Na$_{3}$LiGe$_{8}$N$_{12}$ in Cm by PET-OMat-S (machine-learned potential) -> cell volume per atom 12.3 A^3/atom
CrMoO$_{6}$ in Pmc2$_{1}$ by PBE+U -> cell volume per atom 16.6 A^3/atom
Li$_{2}$TaNbO$_{6}$ in C2 by MACE-MPA-0 (machine-learned potential) -> cell volume per atom 12.6 A^3/atom
KLiBi$_{2}$O$_{6}$ in R32 by MACE-MPA-0 (machine-learned potential) -> cell volume per atom 14.2 A^3/atom
In$_{2}$Ga$_{2}$AlAs$_{4}$P in Cm by SevenNet-l3i5 (machine-learned potential) -> cell volume per atom 25.3 A^3/atom
Be$_{10}$ZnCdO$_{12}$ in P1 by MACE-MPA-0 (machine-learned potential) -> cell volume per atom 8.2 A^3/atom
Ag6AsNO8 in P23 by SevenNet-0 (machine-learned potential) -> cell volume per atom 14.4 A^3/atom
Pb$_{2}$HfTiO$_{6}$ in P4/mmm by GGA-PBEsol -> cell volume per atom 12.9 A^3/atom
Co$_{6}$Pd in C2/m by MACE-MPA-0 (machine-learned potential) -> cell volume per atom 11.7 A^3/atom
Mg3SiGe2N6 in P31m by GGA-PBE -> cell volume per atom 12.1 A^3/atom
Ni$_{6}$Al$_{5}$In$_{4}$ in R3 by PET-OMat-S (machine-learned potential) -> cell volume per atom 15.7 A^3/atom
Si$_{4}$Ge$_{2}$CSn in Cm by GFN1-xTB (tight binding) -> cell volume per atom 20.4 A^3/atom
TiPBr in P3m1 by r2SCAN+D3(BJ)-ATM -> cell volume per atom 22.1 A^3/atom
TiSn$_{2}$S$_{6}$ in C2/m by PBE+D3(BJ) -> cell volume per atom 21.2 A^3/atom
HfVO4 in Cmmm by GGA-PBE -> cell volume per atom 11.4 A^3/atom
ZrTiSi$_{2}$ in Pmc2$_{1}$ by GGA-PBE -> cell volume per atom 16.4 A^3/atom
alpha-gallium germanium telluride by SevenNet-l3i5+D3(BJ) (machine-learned potential) -> cell volume per atom 27.7 A^3/atom
Ca$_{3}$GeS in Imma by r²SCAN -> cell volume per atom 28.4 A^3/atom
zirconium titanate in Pc by CHGNet 0.3.0 (machine-learned potential) -> cell volume per atom 11.4 A^3/atom
MgZn3Cd6In6 in P1 by PET-OMat-S (machine-learned potential) -> cell volume per atom 23.5 A^3/atom
PbSbO$_{2}$Br in I4mm by GGA-PBE -> cell volume per atom 20.5 A^3/atom
zinc-blende GaAs in F-43m by GGA-PBE -> cell volume per atom 23.9 A^3/atom [experimental value: volume 22.59 Å³/atom (diffraction)]
SnSiGe$_{2}$ in P$\bar{4}$m2 by PET-MAD-S 1.6 (machine-learned potential) -> cell volume per atom 24.9 A^3/atom
CuAu-ordered AlGaAs$_{2}$ in P$\bar{4}$m2 by GFN1-xTB (tight binding) -> cell volume per atom 22.8 A^3/atom